Simulation summary

When the (010) surface of InAl3AsBi3 (space group Cm) (8.9 Å film) is calculated with HSE06, the electron affinity is 3.72 eV.
We ran PBE+D3(BJ) on a sheet of 3R-WS2 (space group R3m) (3 layers) and found that its hole mass (harmonic mean over directions) is 0.691 m_e.
We ran PBEsol on CoP (space group Pnma) and found that its lattice constant a is 5.003 Å, its lattice constant b is 3.232 Å and its lattice constant c is 5.472 Å. In the lab, CoP (Pnma) shows a = 5.076, b = 3.281, c = 5.599 Å (diffraction, on the paper's own axes).
When the point defect Te_{Se} (next to 3 Cd and 1 Zn) in trigonal CdZnSe2 (space group P3m1) (1-in-18 replacement) is calculated with HSE06, the calculated widest gap near the Fermi level is 1.615 eV and the calculated gap between filled and empty levels is 1.615 eV. As measured, undoped CdZnSe2 (alloy, F-43m) has a band gap of 2.1 eV (experimental value quoted from Adachi's 2009 compilation).